crystal & space group & system & lab value & functional & remark & result \\
\hline
Fr$_{2}$Na$_{3}$I$_{3}$Cl$_{2}$ & Cm, No. 8 & - & - & r²SCAN & doubtful & directional harmonic mean hole mass ⟨1/m$_{h}$*⟩⁻¹ 2.059 m₀ \\
Rb$_{2}$InBiCl$_{6}$ & R3, No. 146 & - & - & LDA & doubtful: it includes the strain energy of another functional's geometry & heat of formation -1.50 eV/atom \\
HfTi3Sn2C6 & P3m1 & - & - & OFR2 & doubtful: it includes the strain energy of another functional's geometry & heat of formation 0.01 eV/atom \\
Mg$_{2}$PtCu & I4/mmm, No. 139 & on the lattice of Mg2PtPd & - & r²SCAN & - & calculated band-gap energy 0.00 eV \\
ordered Ba$_{0.2}$Sr$_{0.8}$O & C2/m, No. 12 & - & - & SCAN+rVV10 & - & calculated band-gap energy 3.34 eV \\
ordered SrTe$_{0.25}$Se$_{0.75}$ & R$\bar{3}$m, No. 166 & - & - & optB88-vdW & - & directional harmonic mean hole mass ⟨1/m$_{h}$*⟩⁻¹ 0.456 m₀ \\
InAlS3 & R3c & - & - & r²SCAN & - & volume per atom 19.5 Å³/atom \\
YCo$_{2}$Ag & P4/mmm, No. 123 & on the lattice of ScCo2Ag & - & PBEsol & - & wavenumber of the lowest-lying optical phonon at the Brillouin zone centre (negative if imaginary) 118.1 cm^-1 \\
Mg$_{6}$AgSn & P4/mmm, No. 123 & - & - & optB88-vdW & - & heat of formation -0.12 eV/atom \\
MgY2GeO6 & R-3 & - & - & r²SCAN & - & volume per atom 10.9 Å³/atom \\
ZnIn4As4S & R3m & - & - & PET-OMat-S (machine-learned potential) & - & G$_{H}$ 24.79 GPa; Young's modulus (Voigt–Reuss–Hill average) 63.68 GPa; C$_{11}$ 85.41 GPa; C$_{12}$ 33.65 GPa; C$_{13}$ 26.74 GPa; C$_{33}$ 97.87 GPa \\
SnMoS$_{4}$ & R3m, No. 160 & - & - & rVV10 & - & heat of formation -0.48 eV/atom \\
Ti$_{2}$AuAg$_{3}$ & P4mm, No. 99 & - & - & PBEsol+SOC & - & density of states within about 0.2 eV of the Fermi energy 0.612 states/eV per atom; largest local magnetic moment (spin contribution) 0.400 Bohr magnetons; maximum magnitude of the site-projected orbital moment 0.030 Bohr magnetons \\
SrPdBr$_{6}$ & R$\bar{3}$m, No. 166 & - & - & PET-MAD-S 1.6+D3(BJ) (machine-learned potential) & doubtful: it relaxed to a cell whose proportions differ from the given one's by over 8% & B$_{0}$ 17 GPa \\
ordered Mg$_{0.5}$Hg$_{0.5}$S & P3m1, No. 156 & - & - & PBEsol & - & directional harmonic mean hole mass ⟨1/m$_{h}$*⟩⁻¹ 0.300 m₀; G$_{H}$ 16.11 GPa; Young's modulus (Voigt–Reuss–Hill average) 44.27 GPa; relative total energy (P$\bar{4}$m2 phase taken as zero) 2.25 meV/atom; VRH Poisson's ratio 0.374 \\
Ga$_{2}$AlBN$_{4}$ & P$\bar{4}$2m, No. 111 & +0.75% biaxial strain in the (001) plane & - & r²SCAN & without LO-TO splitting & maximum zone-center phonon frequency (no LO-TO splitting) 758 cm^-1 \\
Fe$_{2}$Ni$_{2}$Al & R$\bar{3}$m, No. 166 & - & - & HSE06 & - & calculated band-gap energy 0.00 eV \\
Pt$_{2}$Zn$_{2}$Sn & P$\bar{3}$m1, No. 164 & - & - & PBEsol & - & resistivity ρ at 300 K 15.1 micro-ohm cm \\
Ti$_{2}$ZnSi & P4/mmm, No. 123 & - & - & HSE06 & - & wavenumber of the lowest-lying optical phonon at the Brillouin zone centre (negative if imaginary) 132.2 cm^-1 \\
Ti$_{3}$AlN$_{2}$ MAX phase & - & - & - & SevenNet-l3i5 (machine-learned potential) & - & wavenumber of the lowest-lying optical phonon at the Brillouin zone centre (negative if imaginary) 61.45 cm^-1 \\
TaNb & Fd-3m & - & - & BEEF-vdW & - & volume per atom 18.3 Å³/atom \\
Y$_{3}$Al$_{2}$InN$_{6}$ & C2/m, No. 12 & - & - & PBEsol & - & wavenumber of the lowest-lying optical phonon at the Brillouin zone centre (negative if imaginary) -307.6 cm^-1; average high-frequency dielectric constant 8.547; directionally averaged long-wavelength refractive index 2.924 \\
perovskite MgGeO3 & Pnma & - & MgGeO3 (C2/c): volume = 10.88 Å³/atom (293 K, diffraction) & HSE06 & - & volume per atom 9.1 Å³/atom \\
Ti2GaP & Cmcm & - & - & PBEsol & - & wavenumber of the lowest-lying optical phonon at the Brillouin zone centre (negative if imaginary) 79.61 cm^-1 \\
Au$_{2}$Ag$_{3}$ & R$\bar{3}$m, No. 166 & - & - & HSE12s & - & calculated band-gap energy 0.00 eV \\
LaYNb$_{4}$Ru$_{6}$ & I4/mmm, No. 139 & - & - & PBEsol & - & volume per atom 17.2 Å³/atom \\
silver(I) dicyanamide & Cmcm, No. 63 & - & AgC2N3 (Pnma): volume = 14.53 Å³/atom (diffraction) & HSE06+D3 & - & volume per atom 15.5 Å³/atom \\
ordered Zr$_{2}$Sn$_{0.5}$Ge$_{0.5}$ & Imma, No. 74 & - & - & rSCAN & doubtful: it includes the strain energy of another functional's geometry & heat of formation -0.60 eV/atom \\
ordered Hf$_{0.5}$Ti$_{0.5}$S$_{2}$ & P$\bar{3}$m1, No. 164 & +3.6% biaxial strain in the (0001) plane & - & LDA+SOC & - & calculated direct gap E$_{g}$,dir 0.174 eV \\
BaInSiH & P3m1, No. 156 & - & - & PET-OMAD-S (machine-learned potential) & without LO-TO splitting & maximum zone-center phonon frequency (no LO-TO splitting) 916 cm^-1 \\
Cs$_{3}$RbBr$_{3}$I & Amm2, No. 38 & - & - & PBEsol & - & average high-frequency dielectric constant 2.709; directionally averaged long-wavelength refractive index 1.646 \\
Mg$_{2}$CdZnO$_{4}$ & P$\bar{4}$m2, No. 115 & -1% uniaxial strain along [001] & - & SevenNet-0 (machine-learned potential) & - & strain energy 0.191 meV/atom; uniaxial stress (tension positive) -0.447 GPa \\